DFT results

1. Co2PdNiGe4 (space group Pm), +1.5% biaxial strain parallel to (001): DFT-PBEsol strain perpendicular to the (001) plane -1.649 %
2. Mg2Cd3HgTe6 (space group Cm): MACE-MPA-0 (machine-learned potential) B0 33 GPa
3. Pd3Ni5 (space group Pm), -1.2% biaxial strain parallel to (001): DFT-PBEsol magnetic moment 0.54 Bohr magnetons per atom
4. CaMg2Bi2 (space group P-3m1): PET-OMAD-S (machine-learned potential) atomic volume 29.4 Å3/atom; vs experimental value: volume 29.76 Å³/atom (diffraction)
5. ordered Sn0.5Si0.5HfO4 (space group P2): MS2 ΔHf -2.96 eV/atom
6. ordered W0.75Mo0.25Se1.5Te0.5 (space group Pmm2): PBE+D3(BJ) (remark: without LO-TO splitting) highest Γ-point phonon frequency 316 1/cm
7. La2Si2O7 (space group P21/m), +0.5% biaxial strain in the (001) plane: DFT-r2SCAN (remark: without LO-TO splitting) highest Γ-point phonon frequency 1020 1/cm
8. Ru4CSi3 (space group R3): DFT-PBEsol (remark: doubtful: the gap is so narrow that the bands may be crossed or inverted) calculated E_gap 0.04 eV
9. In3GaAl2N6 (space group Cm), -2.4% biaxial strain parallel to (001): HSE06@PBE calculated smallest direct gap 1.985 eV
10. cubic cesium lead tribromide, uniaxial strain ε = -0.8% along [111]: DFT-PBEsol atomic volume 40.6 Å3/atom; vs experimental value: unstrained CsPbBr3 (Pm-3m): volume 40.45 Å³/atom (diffraction)
11. EuCdZn10 (space group I41/amd): PBE+U ΔHf -0.19 eV/atom
12. wurtzite aluminum antimonide: RPBE+D3 B0 53 GPa; vs experimental value: AlSb (F-43m): bulk modulus 56 GPa
13. MnGaS2I (space group P2/m): DFT-r2SCAN ΔHf -0.59 eV/atom
14. Mo3S4Se2, 2D sheet: DFT-PBEsol a 3.182 angstrom, b lattice parameter 16.50 angstrom, mean NN distance 2.416 angstrom, thickness excluding van der Waals radii 3.458 angstrom
15. AgNiCu2 (space group Cm): DFT-PBE D(E) averaged from about 0.2 eV below to about 0.2 eV above EF 0.513 states/eV per atom, average band velocity magnitude at EF 5.135 10⁵ m/s
16. GeSiO4 (space group C2): PBEsol+U calculated E_gap 4.26 eV